DFT results

* Na2CO3 in Pmmn: GGA-PBE calculated density 2.25 g/cm^3, ΔE vs. competing phases -242 meV atom⁻¹, energy of cohesion 4.98 eV atom⁻¹; vs measured: Na2CO3 (C2/m): density 2.53 g/cm³ (specific gravity), cohesive energy 2809.5 kJ/mol, or 4.8531 eV per atom (enthalpy of atomisation at 298 K)
* orthorhombic potassium metaarsenate in C222_1: HSE volume per atom 18 Å³ per atom; vs measured: KAsO3 (P21/c): volume 17.39 Å³/atom (300 K, diffraction)
* ZnMn4S8 in F-43m: GGA-PBEsol volume per atom 15 Å³ per atom
* tetragonal EuCo2P2 in I4/mmm: GGA-PBE E_f -0.9 eV atom⁻¹
* orthorhombic CuGaSnS4 in Imma: r²SCAN shear modulus G 39 GPa, modulus of elasticity in tension 102 GPa
* tetragonal KBC4N4 in I4_1/a: HSE calculated band-gap energy 7.8 eV
* CrFeP2 in Pmn21: r²SCAN maximum local magnetic moment 1.88 μ_B, saturation magnetisation μ_0M_s 0.75 T, magnitude of the spin polarization at the Fermi level 40 %, ferromagnetic stabilization energy relative to the lowest competing magnetic order 12 meV per magnetic atom
* PCl3 in Pnma: r2SCAN+D4 E_f -0.9 eV atom⁻¹
* monoclinic PbZrF8 in Pc: PET-MAD, harmonic (on a structure that the potential relaxed and DFT didn't) minimum optical mode frequency at Γ from a machine-learning force field (MLFF, imaginary modes negative) 83 cm^-1, highest Γ-point phonon frequency without LO-TO splitting (machine-learning potential) 620 cm^-1, lowest vibrational wavenumber among modes that double the unit cell (machine-learned force field, negative when imaginary) 31 cm^-1, wavenumber of the largest imaginary mode from a machine-learned force field (written as negative, 0 if absent) 0 cm^-1, highest phonon frequency from a machine-learned interatomic potential 629 cm^-1, ⟨ωph⟩ (ML potential) 281 cm^-1
* trigonal HgB2O3F in P-3: r2SCAN+rVV10 total magnetic moment per atom 0.0 Bohr magnetons per atom
* monoclinic BaCr3O6 in C2/m: PBE+U calculated density 4.55 g/cm^3, density of states at the Fermi level 0.25 per eV per atom
* Rb2KAlF6 in Fm-3m: r²SCAN calculated density 3.60 g/cm^3, ΔE vs. competing phases -19 meV atom⁻¹, energy of cohesion 4.56 eV atom⁻¹; vs measured: density 3.554 g/cm³ (elpasolite, single crystal, 293 K, X-ray density, single-crystal X-ray diffraction)
* tetragonal RbKO in P4/nmm: HSE calculated band-gap energy 3.4 eV
* hexagonal Ca2MgAu3P3 in P6_3/mmc: r²SCAN volume per atom 20 Å³ per atom
* monoclinic CoVO4 in P2/c: r2SCAN+U+rVV10 volume per atom 9 Å³ per atom
* tetragonal BaMn2SnBi in P4/nmm: r²SCAN calculated band-gap energy 0.0 eV
* YbCo4P12 in Im-3: r²SCAN (remark: the magnetic order is undecided) maximum local magnetic moment 0.18 μ_B, saturation magnetisation μ_0M_s 0.05 T, magnitude of the spin polarization at the Fermi level 18 %, ferromagnetic stabilization energy relative to the lowest competing magnetic order 2 meV per magnetic atom
* Cu3(OH)2F4 in P21/c: HSE calculated band-gap energy 4.0 eV
* tetragonal ErIrPtSi2 in P4/nmm: GGA-PBE K0 174 GPa
* rock-salt cobalt monoxide in Fm-3m: r2SCAN+U total magnetic moment per atom 0.0 Bohr magnetons per atom
* orthorhombic ScCoGe2 in Immm: r²SCAN E_f -0.5 eV atom⁻¹
* hexagonal LiBa3Cu2P3 in P-62m: HSE calculated minimum direct band gap 1.42 eV
* orthorhombic PdPtS2 in Pmmm: r²SCAN K0 125 GPa
* tetragonal yttrium orthoaluminate in I4/mcm: HSE calculated band-gap energy 5.2 eV
* orthorhombic magnesium ferrite in Cmcm: HSE total magnetic moment per atom 0.0 Bohr magnetons per atom; vs measured: MgFe2O4 (spinel, Fd-3m): saturation moment per atom 0.157 μB (extrapolated to 0 K)
* cubic Rb2NaInF6 in Fm-3m: r²SCAN calculated density 4.33 g/cm^3, energy of cohesion 4.04 eV atom⁻¹
* BaFe2Se4 in I4/m, transition: Néel: r2SCAN fit to orders, mean field molecular-field Néel point (fit to ordered spin states) 2409 K
* monoclinic Ho2Au5 in C2/m: GGA-PBE shear modulus G 27.8 GPa, modulus of elasticity in tension 77 GPa
* orthorhombic LiBe(SO4)F in C222_1: HSE E_f -2.2 eV atom⁻¹
* orthorhombic WMo2Se6 in Cmcm: HSE calculated minimum direct band gap 1.52 eV
* tetragonal mercury(II) oxide in I4_1md: r2SCAN+rVV10 E_f -0.2 eV atom⁻¹; vs measured: HgO (montroydite, Pnma): formation enthalpy -21.71 kcal/mol (red form)
* hexagonal Zr3Cu4Ge2 in P-62m: GGA-PBE volume per atom 16 Å³ per atom